Calculated properties

DFT-PBEsol gives NaBa₂RuO₆ (110) in Fm3̄m (thickness t = 8.7 Å) a DOS near EF (about ±0.2 eV) of 0.472 states/eV per atom, a spin polarization around the Fermi energy of 69.47 % and a max. atomic spin moment ms of 0.730 μB.
HSE12s+SOC gives the (010) surface of Au3GaSn in P21/m (8.4 Å film) a DOS near EF (about ±0.2 eV) of 0.319 states/eV per atom.
DFT-HSE06 predicts that ordered Zn₀.₁₂₅Cd₀.₈₇₅Se₀.₁₂₅Te₀.₈₇₅ in Pmm2 has a calculated E_gap of 1.35 eV.
PBEsol+SOC predicts that NdTiGe (001) in P4/nmm (thickness t = 7.8 Å) (remark: doubtful: the run may have ended in a false, metastable or unconverged electronic or spin state) has a DOS near EF (about ±0.2 eV) of 3.249 states/eV per atom, a max. atomic spin moment ms of 3.107 μB and a largest orbital moment magnitude on any atom of 2.702 μB.
DFT-r2SCAN gives Ta₅NbC₆ in P3̄m1 a lattice parameter along the a axis of 3.155 Å and a unit cell dimension c of 15.49 Å.
r2SCAN+SOC gives PtAuGa₂ in Pmc2₁ a DOS near EF (about ±0.4 eV) of 0.259 states/eV per atom.
PET-MAD-S 1.6 (machine-learned potential) gives W substituting for In in TiAl3-type Pd3In in I4/mmm (1 in 8) a substitution energy of 1.82 eV.
DFT-HSE06 predicts that Ir₄Pt₅ (100) in I4/mmm (thickness t = 8.2 Å) has a DOS near EF (about ±0.2 eV) of 0.925 states/eV per atom.
DFT-r2SCAN gives Ti₃Zn₂O (001) in P4₁32 (thickness t = 10.1 Å) a γ_surf of 2.11 J m-2.
DFT-PBEsol predicts that substitutional Hf on the Ti site in TiTa₄ in R3̄m (site fraction 1/7) has a DOS near EF (about ±0.4 eV) of 1.471 states/eV per atom.
rMS-RPBEl gives the (11-20) surface of CdHg3S2Te2 in R3m (10.9 Å film) a valence band maximum below the vacuum level of 5.16 eV.
HISS gives tricobalt tetraselenide (Co₃Se₄) in C2/m a V/N of 17.6 Å^3/atom. Experiment gives it a volume of 16.40 Å³/atom (diffraction).